Pb4SnS3Se2 (I4mm), +1% uniaxial strain along [100] by DFT-PBEsol → energy difference ΔE with respect to the unstrained lattice 0.478 meV per atom, uniaxial tensile stress (negative in compression) 0.587 GPa
matlockite (PbFCl) (P4/nmm, tetragonal), 6 GPa by DFT-PBEsol → volume per atom 18.2 Å3/atom; vs measured: PbFCl (P4/nmm) at ambient pressure: volume = 20.31 Å³/atom (diffraction)
Zn2HgCdS4 (P3m1, trigonal) by DFT-HSE06 → computed minimum direct band gap 1.734 eV
NaMg14Ta (P-6m2) by MACE-MPA-0 (machine-learned potential) → enthalpy of formation 0.14 eV per atom
cubic dimagnesium stannide by DFT-PBEsol → compression modulus 44 GPa; vs measured: bulk modulus = 41.3 GPa (Voigt average from measured stiffnesses)
MgLi2Sb (P63/mmc, hexagonal) by PET-MAD-S 1.6 (machine-learned potential) (remark: doubtful: the cell is unstable against strain in DFT) → elastic constant C11 38.35 GPa, elastic constant C12 50.61 GPa, elastic constant C13 6.01 GPa, elastic constant C33 64.94 GPa, elastic constant C44 16.32 GPa
InSb3Se2Te4 (Cm, monoclinic) by PET-OMat-S+D3(BJ) (machine-learned potential) → enthalpy of formation -0.20 eV per atom
vanadium(IV) selenide (VSe2) (P-3m1, trigonal), in the VS2 lattice by PBE+D3(BJ) → average nearest-neighbor distance 2.414 Å, average of the 3 shortest interatomic distances from the Se site 2.414 Å
RhVSr3O6 (R-3c, rhombohedral) by DFT-r2SCAN → total magnetic moment per atom 0.00 Bohr magnetons per atom
Ni5Pd2PtSi8 (Pm, monoclinic) by PET-OMat-S (machine-learned potential) → compression modulus 159 GPa
Al4Pt3 (C2/m, monoclinic) by DFT-r2SCAN → DOS within ~0.2 eV of EF 0.346 states/eV per atom
TiVSi4 (F222), -3.6% biaxial strain in the (100) plane by MS2 → DOS within ~0.2 eV of EF 0.267 states/eV per atom
antiperovskite PbCa3O (Pm-3m, cubic), 3 GPa by DFT (LDA) → computed band-gap energy 0.00 eV
GaInPAs (P-4m2, tetragonal), under biaxial strain of +0.75% in the (001) plane by DFT-PBEsol → frequency of the lowest Γ-point optical mode (negative values denote imaginary frequencies) 48.45 cm-1
Ga6SbAs5 (P3m1, trigonal), under biaxial strain of +1.5% in the (11-20) plane by DFT-PBEsol → cell parameter a 4.098 Å, lattice constant c 20.41 Å, ρ 5.180 g/cm³, average nearest-neighbor distance 2.496 Å, shortest Sb–neighbor distance in the first coordination shell 2.578 Å, maximum first-shell bond length around antimony 2.681 Å
PdIr2 (I4/mmm, tetragonal), -3% uniaxial strain parallel to [001] by SCAN → computed band-gap energy 0.00 eV
In2SbAs (P-4m2, tetragonal) by LAK → volume per atom 33.7 Å3/atom
MnVRbO6 (Imma, orthorhombic), under biaxial strain of +2.25% in the (100) plane by DFT (LDA) → cell parameter a 6.641 Å, b lattice parameter 7.046 Å, lattice constant c 9.836 Å, ρ 4.147 g/cm³, average nearest-neighbor distance 1.939 Å, shortest Mn–neighbor distance in the first coordination shell 1.747 Å
InGa5PAs5 (Cm), +1.5% biaxial strain in the (010) plane by DFT-PBE → energy difference ΔE with respect to the unstrained lattice 3.967 meV per atom, half-trace of the in-plane stress tensor (compression negative) 1.846 GPa
Mn3MgK4F12 (Im-3m, cubic) by DFT-r2SCAN → highest spin magnetic moment among all atomic sites 4.610 μ_B
cubic hafnium(IV) oxide (Fm-3m, cubic), 6 GPa by DFT-PBE (remark: doubtful) → ε(0) 35.3; vs measured: HfO2 (Fm-3m) at ambient pressure: static permittivity = 22 (single crystal, 298 K, stabilized with 15% yttria)
SnTiSrBaO6 (F-43m, cubic), under biaxial strain of -1.5% in the (001) plane by rigid-ion Morse (force field) → volume per atom 12.9 Å3/atom
AlFeBi2O6 (C2/m, monoclinic) by DFT-HSE06 (remark: doubtful) → total magnetic moment per atom 0.19 Bohr magnetons per atom
NiTi7Si8 (Cm, monoclinic) by SevenNet-l3i5 (machine-learned potential) → modulus of rigidity (Hill average) 62.35 GPa, VRH-averaged elastic modulus E 163.5 GPa
BaTeF6 (Fdd2, orthorhombic) by DFT-r2SCAN (remark: doubtful) → orientationally averaged effective hole mass (harmonic average) 4.524 m0
hafnium zirconate (HfZrO4) (Pc, monoclinic), 16 GPa by DFT-r2SCAN → cell parameter a 4.936 Å, b lattice parameter 5.182 Å, lattice constant c 4.985 Å, ρ 8.751 g/cm³, average nearest-neighbor distance 2.029 Å, shortest O–neighbor distance in the first coordination shell 1.997 Å
Ni6Co3FeMn2 (Pmm2, orthorhombic) by MEAM (force field) → volume per atom 11.3 Å3/atom
Os3LaSi2 (P6/mmm, hexagonal) by WC → volume per atom 16.8 Å3/atom
molybdenum diboride (MoB2) (P63/mmc, hexagonal), +0.75% uniaxial strain parallel to [1-100] by DFT-PBEsol → volume per atom 9.0 Å3/atom; vs measured: unstrained MoB2 (P6/mmm): volume = 8.14 Å³/atom (diffraction)
NiPdGe2 (Pmn21, orthorhombic), +3.6% biaxial strain in (001), no Poisson relaxation by DFT-PBE → DOS within ~0.2 eV of EF 0.333 states/eV per atom, energy difference ΔE with respect to the unstrained lattice 31.34 meV per atom, half-trace of the in-plane stress tensor (compression negative) 8.389 GPa
Sn4S5Se3, two-dimensional (2D) nanosheet, both in-plane lattice constants changed by +2.4% by DFT-r2SCAN (remark: doubtful) → EA 5.26 eV
IrPtSi2 (Pmn21), -2.25% uniaxial strain along [010] by DFT (LDA) → DOS within ~0.2 eV of EF 0.131 states/eV per atom